Within r²SCAN, HfSiO4 [P-3m1] is found to have a formation energy from the elements of -3.14 eV/atom. In the lab, HfSiO4 (I41/amd) shows a formation enthalpy of -2050 kJ/mol (powder, 298 K, drop solution calorimetry). Within GLLB-SC, 3C-SiC [F-43m] (+3% shear strain between [001] and [110]) is found to have a theoretical VBM–CBM gap of 2.30 eV. When unstrained SiC (3C, F-43m) is measured, the band gap is 2.39 eV (298 K). α-AuO<sub>2</sub>F<sub>6</sub> was studied in r2SCAN+D3(BJ), where its average volume per atom equals 12.5 Å3/atom. When AuO2F6 (P-1) is measured, the volume is 13.06 Å³/atom (diffraction). Within PBE+D3(BJ), Na<sub>2</sub>BiSbO<sub>6</sub> [R3] (biaxial ε<sub>∥</sub> = -1%, (0001) plane) is found to have an electron band mass of 0.43 mₑ. CoNiSi<sub>4</sub> [P4/mmm] (biaxial ε<sub>∥</sub> = +2%, (001) plane) was studied in GGA-PBEsol (remark: without LO-TO splitting), where its highest phonon wavenumber at q = 0 (without LO–TO splitting) equals 444 cm⁻¹. Within GLLB-SC, ordered Ba<sub>0.5</sub>Sr<sub>0.5</sub>TiO<sub>3</sub> [Fm-3m] is found to have a theoretical smallest direct gap of 3.843 eV. Measurements on Ba0.5Sr0.5TiO3 (alloy, Pm-3m) find a smallest direct gap of 3.96 eV (film, optical transmittance). In3Ga3Al2As8 [P3m1] (+1.2% biaxial strain in the (0001) plane) was studied in GGA-PBE, where its average volume per atom equals 26.4 Å3/atom. Zn<sub>2</sub>InCrO<sub>5</sub> [P6<sub>3</sub>/mmc] was studied in PBE+U, where its average volume per atom equals 12.4 Å3/atom. Within DFT-LDA, SnGe [F-43m] is found to have a formation energy from the elements of 0.03 eV/atom. La<sub>2</sub>RuCuSb<sub>4</sub> [P-4m2] was studied in PET-OMat-S (machine-learned potential), where its elastic tensor component C<sub>44</sub> equals 13.80 GPa. Within SCAN, a sheet of SnS (on the lattice of SnSe) is found to have a CBM depth below vacuum of 3.37 eV. Within GGA-PBE, Si<sub>2</sub>GeP<sub>4</sub> [P2<sub>1</sub>/m] is found to have an average volume per atom of 22.7 Å3/atom.